r2SCAN+D3(BJ) predicts that beta-V$_{2}$O$_{5}$ has a shortest O–neighbor distance in the first coordination shell of 1.575 angstrom and a longest O bond length in the first coordination shell of 1.873 angstrom. TM gives 1T-PdSe2 (P-3m1) a reflectivity at 589 nm of 70.69 %, a RI at 589 nm of 2.700, an imaginary part of the refractive index at 589 nm of 4.812, a RI at 193 nm of 1.680 and an imaginary part of the refractive index at 193 nm of 0.935. HSE predicts that CuNbO3 (R-3) (on the lattice of MnNbO3) has a computed E$_{g}$^dir of 2.409 eV. In experiments on unstrained CuNbO3 (C2/m), the smallest direct gap is 2.09 eV (powder, diffuse reflectance). r²SCAN predicts that Ti$_{6}$Ga$_{2}$C (Fm-3m, no. 225) has a D$_{calc}$ of 5.319 g cm⁻³, a mean nearest-neighbour (NN) spacing of 2.264 angstrom, an a-axis lattice constant of 8.182 angstrom and a mean Ga-site bond distance (CN = 12) of 2.893 angstrom. r²SCAN gives NbRhNi2 (P4/mmm) a Debye temperature from elastic constants of 482.7 K. HSE gives CoGa$_{3}$ (P4$_{2}$/mnm, no. 136) an E$_{f}$ of -0.17 eV atom⁻¹. When CoGa3 (P42/mnm) is measured, the formation enthalpy is -118 kJ/mol (give or take 0.023, by high-temperature direct synthesis calorimetry). LDA predicts that Pt$_{5}$InGe (P4/mmm, no. 123) has a near-Fermi-level density of states (DOS, window half-width ≈ 0.2 eV) of 0.466 states/eV per atom, a G$_{VRH}$ of 74.70 GPa, a polycrystalline Young's modulus (Hill) of 202.8 GPa, an elastic stiffness coefficient c$_{11}$ of 308.9 GPa, an elastic stiffness coefficient c$_{12}$ of 214.6 GPa and an elastic stiffness coefficient c$_{13}$ of 193.1 GPa. GGA-PBEsol predicts that Cd$_{3}$Be$_{2}$Se$_{5}$ (Imm2, no. 44) has a volume per atom of 23.1 Å³ per atom. TPSS gives C14 TaCo2 (P63/mmc) (+4.5% uniaxial strain along [11-20]) a near-Fermi-level density of states (DOS, window half-width ≈ 0.4 eV) of 1.450 states/eV per atom. r²SCAN predicts that NaLaCo$_{4}$O$_{8}$ (F-43m, no. 216) has a volume per atom of 10.8 Å³ per atom. r²SCAN predicts that CsNa$_{2}$AsO$_{4}$ (I-42m, no. 121) has an effective mass of electrons of 0.43 m_0. r²SCAN predicts that Hf$_{4}$AlCN$_{4}$ (I4mm, no. 107) has a near-Fermi-level density of states (DOS, window half-width ≈ 0.2 eV) of 0.196 states/eV per atom.